Calculated properties

We ran DFT-HSE06 on Cu₃Mg₂SbO₆ [No. 167] and found that its calculated least direct gap is 2.53 eV, its density is 5.30 g/cm³ and its energy above competing phases is -46 meV/atom.
We ran Boltzmann equation in PET-MAD, on a structure that the potential relaxed and DFT didn't on MgW₆O₁₂ [No. 146] (temperature: 300, grain: 50) and found that its mean lattice thermal conductivity at 300 K by the Boltzmann equation in a learned potential is 9.94 W/(m K), its lattice thermal conductivity in its best direction at 300 K by the Boltzmann equation in a learned potential is 15.10 W/(m K), its lattice thermal conductivity in its worst direction at 300 K by the Boltzmann equation in a learned potential is 7.37 W/(m K), its ratio of the best direction's lattice thermal conductivity to the worst's at 300 K by the Boltzmann equation in a learned potential is 2.05, its mean lattice thermal conductivity with one isotope of each element at 300 K by the Boltzmann equation in a learned potential is 9.98 W/(m K) and its mean width of the phonons, as a share of their frequency, at 300 K by the Boltzmann equation in a learned potential is 1.40 %.
When K₂₀NaGe₅O₄ [No. 216] is calculated with DFT-r2SCAN, the width of the clear window above the lowest plasmon is 0.00 eV, the width of the hyperbolic range of photon energy is 0.00 eV, the chroma C* is 18, the lightness L* is 52, the redness a* is 15 and the yellowness b* is 9.
When BiIn2Te4 [R-3m] is calculated with optB86b-vdW, the density is 7.00 g/cm³, the energy above competing phases is 28 meV/atom and the states at Fermi level is 0.31 per eV per atom.
When InGaAlBiSb₂ [No. 156] is calculated with DFT-r2SCAN, the energy of formation is -0.17 eV/atom.
We ran r2SCAN+rVV10 on GeAs₂Te₄ [No. 12] and found that its volume is 28.7 Å³/atom.
When Ca₃YMg₂C₆P₄ [No. 156] (spin-orbit: if heavy) is calculated with phonons alone in r2SCAN, at 300 K, the phonon-limited resistivity at 300 K in r2SCAN, with any correction for spin-orbit coupling is 16.12 μΩ cm and the mean free path of electrons at 300 K in r2SCAN, with any correction for spin-orbit coupling is 32.7 nm.
We ran DFT-HSE06 on Cu₂GeO₃ [No. 12] (temperature: 300) and found that its lattice thermal conductivity along c at 300 K by the Boltzmann equation in HSE06 is 6.11 W/(m K).
When SmMoO₃ [No. 62] (temperature: 300) is calculated with r2SCAN+U (remark: without scattering by spins), the lattice thermal conductivity in its best direction at 300 K by the Boltzmann equation in r2SCAN+U is 4.80 W/(m K), the mean lattice thermal conductivity with one isotope of each element at 300 K by the Boltzmann equation in r2SCAN+U is 4.13 W/(m K), the lattice thermal conductivity along a at 300 K by the Boltzmann equation in r2SCAN+U is 3.82 W/(m K), the lattice thermal conductivity along b at 300 K by the Boltzmann equation in r2SCAN+U is 4.80 W/(m K) and the lattice thermal conductivity along c at 300 K by the Boltzmann equation in r2SCAN+U is 3.60 W/(m K).
When Ag2ZnGeTe4 [P3m1] is calculated with HSE06+D3, the energy of formation is -0.07 eV/atom.
When AlGeO₃ [No. 12] is calculated with r2SCAN0, the energy of formation is -2.52 eV/atom.
When the (110) surface of Mg4P6N12Te [I-43m] is calculated with DFT-r2SCAN (remark: may be polar), the surface energy is 2.06 J/m2.
When zinc monoarsenide (ZnAs) [No. 61] (temperature: 900, bands: hse06, carriers: holes, doping: 19) is calculated with strained cells' stresses (r2SCAN+rVV10), the longitudinal modulus, as AMSET was given it is 136 GPa.
When Tl₆Ti₂O₆S [No. 11] is calculated with G0W0 with spin-orbit coupling, the calculated band gap is 2.10 eV.
We ran DFT-r2SCAN on the (01-15) surface of Ca3YO4 [R-3m] and found that its surface energy is 0.89 J/m2.
We ran DFT-r2SCAN on ScZr₃Be₂B₆ [No. 191] (spin-orbit: if heavy) and found that its phonon-limited resistivity at 300 K along the best direction in r2SCAN, with any correction for spin-orbit coupling is 12.98 μΩ cm, its ratio of the highest to the lowest resistivity by direction in r2SCAN, with any correction for spin-orbit coupling is 1.37, its phonon-limited resistivity at 77 K by Ziman's formula in r2SCAN, with any correction for spin-orbit coupling is 0.78 μΩ cm, its rise of the phonon-limited resistivity with temperature at 300 K is 0.510 % per K, its Drude lifetime of the electrons at 300 K in r2SCAN, with any correction for spin-orbit coupling is 15.7 fs and its plasma energy in r2SCAN, with any correction for spin-orbit coupling is 4.68 eV.
We ran DFT-HSE06 on gallium(III) antimonide-I and found that its calculated least direct gap is 0.75 eV, its calculated band gap with spin-orbit coupling is 0.51 eV, its density is 5.50 g/cm³ and its energy above competing phases is -252 meV/atom. Measurements on it find a band gap of 0.73 eV (298 K), a band gap of 0.81 eV (zincblende, 4 K) and a density of 5.61 g/cm³ (zincblende, 298 K).
When Ruddlesden-Popper Ba₂ZrO₄ [No. 139] is calculated with r2SCAN+rVV10, the volume is 16.8 Å³/atom. In experiments on it, the volume is 17.16 Å³/atom (diffraction).
We ran r2SCAN+rVV10 on the (1 2 0) facet of ordered InAs₀.₂P₀.₈ [No. 82] and found that its ionization energy is 5.35 eV.
When Ti3Nb2Fe4CuAs5 [I-4m2] is calculated with DFT-r2SCAN, the energy of formation is -0.49 eV/atom.
When Mg₅Hf₉N₁₄ [No. 12] is calculated with DFT-r2SCAN, the volume is 11.2 Å³/atom.
When the (1 1 4) facet of Mg₂InSbN₄ [No. 121] is calculated with DFT-r2SCAN (remark: may be polar), the surface energy is 1.88 J/m2.
When vanadia (V₂O₅) [No. 43] is calculated with DFT-HSE06, the calculated band gap is 4.17 eV. Experimentally, V2O5 (phase not stated) has an optical gap of 2.2 eV (undoped).
When (H₃O)₂TeCl₆ [No. 148] is calculated with DFT-r2SCAN, the bulk modulus is 9 GPa.